DFT results

| Formula | Symmetry | System | Functional | Remark | Result | experiment |
|---|---|---|---|---|---|---|
| trigonal HfZrS₃Se | P3m1 | Te substitutional on S (TeS) (site 1 of 3), sublattice concentration 1/12 | HSE06@PBE | - | calculated max. energy gap near EF 1.209 eV; calculated highest occupied to lowest unoccupied eigenvalue gap 1.209 eV | - |
| rhombohedral CaCN₂ (calcium cyanamide) | R3̄m | - | GGA-PBE | - | calculated max. energy gap near EF 3.756 eV; calculated highest occupied to lowest unoccupied eigenvalue gap 3.756 eV | - |
| triclinic TaNbO₅ | P1 | Ti substitutional on Ta (TiTa) (site 3 of 3), sublattice concentration 1/6 | GGA-PBE | - | calculated max. energy gap near EF 2.654 eV; calculated highest occupied to lowest unoccupied eigenvalue gap 0.000 eV | - |
| cubic HfOS (hafnium oxysulfide) | P2₁3 | neutral O vacancy (VO), calculated in a cell of 24 atoms | HSE06@PBE | doubtful | calculated max. energy gap near EF 1.873 eV | - |
| α-NaH₂N | Fddd | - | AM05 | - | calculated max. energy gap near EF 2.029 eV; calculated highest occupied to lowest unoccupied eigenvalue gap 2.029 eV | - |
| chalcopyrite ZnGeP2 | I-42d | neutral P vacancy, 32-atom cell | r²SCAN | - | calculated max. energy gap near EF 0.750 eV; calculated highest occupied to lowest unoccupied eigenvalue gap 0.000 eV | undoped ZnGeP2 (I-42d): band gap = 2.0 eV (single crystal, absorption edge and electroreflectance) |
| cubic LiSrTiH₆ | F4̄3m | vanadium substitutional on Ti, sublattice concentration 1/4 | GGA-PBE | - | calculated max. energy gap near EF 1.358 eV; calculated highest occupied to lowest unoccupied eigenvalue gap 0.000 eV | - |
| M'-yttrium tantalate | - | neutral interstitial H atom (Hᵢ), calculated in a cell of 24 atoms | HSE06@PBE | - | calculated max. energy gap near EF 4.499 eV; calculated highest occupied to lowest unoccupied eigenvalue gap 1.276 eV; total spin moment ms of the cell 1 μB; largest on-site spin moment 0.422 μB | YTaO4 (P2/c): optical gap = 5.1 eV (at an unstated temperature, from absorption and luminescence, on a powder) |
| BN (boron nitride) | - | nanosheet | GGA-PBE | - | calculated max. energy gap near EF 4.667 eV; calculated highest occupied to lowest unoccupied eigenvalue gap 4.667 eV | - |
| orthorhombic SbSeI (antimony selenoiodide) | Pnma | neutral Se vacancy (VSe), calculated in a cell of 24 atoms | HSE06@PBE | - | calculated max. energy gap near EF 1.923 eV; calculated highest occupied to lowest unoccupied eigenvalue gap 1.923 eV | undoped SbSeI (Pnma): band gap = 1.7 eV (powder, diffuse reflectance) |
| rhombohedral Ag₃SBr (silver sulfide bromide) | R3 | Se substitutional on Br (SeBr), Se doping level: 25% | DFT-LDA | - | calculated max. energy gap near EF 0.512 eV; calculated highest occupied to lowest unoccupied eigenvalue gap 0.000 eV | Ag3SBr (cubic anti-perovskite, Pm-3m): band gap = 0.97 eV (film, photothermal deflection spectroscopy) |
| monoclinic Li₂Mn₃NbO₈ | C2/m | neutral Li vacancy (VLi), calculated in a cell of 28 atoms | GGA-PBE | doubtful: the moment doesn't fit the electron count, so bands are partly filled on this k-mesh | calculated max. energy gap near EF 0.667 eV; calculated highest occupied to lowest unoccupied eigenvalue gap 0.000 eV | - |
| As2O5 | Fdd2 | neutral O vacancy (site 3 of 3), 28-atom cell | PBE0@PBE | - | calculated max. energy gap near EF 3.499 eV; calculated highest occupied to lowest unoccupied eigenvalue gap 3.499 eV | - |
| rhombohedral TiSiC₂ | R3m | Hf substitutional on Ti (HfTi), -1% biaxial strain in the (0001) plane (indexed on the ordered cell), 1 in 16 | rev-vdW-DF2 | - | calculated max. energy gap near EF 1.212 eV; calculated highest occupied to lowest unoccupied eigenvalue gap 1.212 eV | - |
| In2Ga4P3As3 | P1 | - | HSE06@PBE | - | calculated max. energy gap near EF 1.483 eV; calculated highest occupied to lowest unoccupied eigenvalue gap 1.483 eV | - |
| monoclinic ordered Ge₀.₅Si₂.₅N₄ | Pm | O substitutional on N (ON) (site 8 of 8), sublattice concentration 1/16 | GGA-PBE | - | calculated max. energy gap near EF 2.413 eV; calculated highest occupied to lowest unoccupied eigenvalue gap 0.000 eV | - |
| cubic Li₃SbTe₄ | P4̄3m | P substitutional on Te (PTe), sublattice concentration 1/16 | HSE | doubtful | calculated max. energy gap near EF 1.001 eV | - |
| trigonal InGa₃SeS₃ | P3m1 | - | HSE06@PBE | - | calculated max. energy gap near EF 1.868 eV; calculated highest occupied to lowest unoccupied eigenvalue gap 1.868 eV | - |
| rhombohedral LiBiO₃ (lithium bismuthate) | R3̄c | - | GGA-PBEsol | - | calculated max. energy gap near EF 1.561 eV; calculated highest occupied to lowest unoccupied eigenvalue gap 0.577 eV | LiBiO3 (Pccn): optical gap = 1.8 eV (diffuse reflectance) |
| quartz-type germanium dioxide | - | - | r²SCAN | - | calculated max. energy gap near EF 4.091 eV; calculated highest occupied to lowest unoccupied eigenvalue gap 4.091 eV | band gap = 6.6 eV (hexagonal, quartz type) |
| Cd5ZnSeTe5 | P3m1 | - | HSEsol | - | calculated max. energy gap near EF 1.183 eV; calculated highest occupied to lowest unoccupied eigenvalue gap 1.183 eV | - |
| Sc3InAl2N6 | P3m1 | neutral Sc vacancy (site 3 of 3), 48-atom cell | HSE | doubtful: the moment doesn't fit the electron count, so bands are partly filled on this k-mesh | calculated max. energy gap near EF 0.834 eV; calculated highest occupied to lowest unoccupied eigenvalue gap 0.000 eV; total spin moment ms of the cell 1.5 μB; largest on-site spin moment 0.401 μB | - |
| monoclinic K₆Si₂O₇ | P2₁/c | - | HSE06+D3(BJ)-ATM | - | calculated max. energy gap near EF 5.254 eV; calculated highest occupied to lowest unoccupied eigenvalue gap 5.254 eV | - |
| cubic Ga₃BAs₄ | P4̄3m | - | vdW-DF-cx | - | calculated max. energy gap near EF 0.643 eV; calculated highest occupied to lowest unoccupied eigenvalue gap 0.643 eV | - |
| tetragonal InGaAl₂P₄ | P4̄m2 | - | GW (G₀W₀@PBEsol) | - | calculated max. energy gap near EF 2.196 eV; calculated highest occupied to lowest unoccupied eigenvalue gap 2.196 eV | - |
| stannite copper cadmium tin sulfide | - | - | r²SCAN+rVV10 | - | calculated max. energy gap near EF 0.395 eV; calculated highest occupied to lowest unoccupied eigenvalue gap 0.282 eV | band gap = 1.41 eV |
| Mg3ZnO4 | Pm-3m | neutral Mg vacancy, 32-atom cell | mBJ | - | calculated max. energy gap near EF 3.503 eV; calculated highest occupied to lowest unoccupied eigenvalue gap 0.000 eV | - |
| monoclinic Mg₂SiGeO₆ | Cm | neutral Mg vacancy (VMg) (6-fold site), calculated in a cell of 30 atoms | GGA-PBEsol | - | calculated max. energy gap near EF 2.789 eV; calculated highest occupied to lowest unoccupied eigenvalue gap 0.000 eV | - |
| HgZn3S3Se | P3m1 | - | HSE | - | calculated max. energy gap near EF 1.043 eV; calculated highest occupied to lowest unoccupied eigenvalue gap 1.043 eV | - |
| MgZn2O3 | P63mc | neutral Zn vacancy (site 1 of 2), 36-atom cell | GGA-PBE | doubtful: the moment doesn't fit the electron count, so bands are partly filled on this k-mesh | calculated max. energy gap near EF 1.321 eV; calculated highest occupied to lowest unoccupied eigenvalue gap 0.000 eV | MgZn2O3 (alloy, P63mc): band gap = 3.99 eV (film, optical transmission) |
| SD-Li₂PNO₂ | - | - | HSE06@PBE | - | calculated max. energy gap near EF 7.492 eV; calculated highest occupied to lowest unoccupied eigenvalue gap 7.492 eV | - |
| rhombohedral ordered Sc₀.₅Al₀.₅N | R3̄m | - | r²SCAN | - | calculated max. energy gap near EF 1.204 eV; calculated highest occupied to lowest unoccupied eigenvalue gap 1.204 eV | - |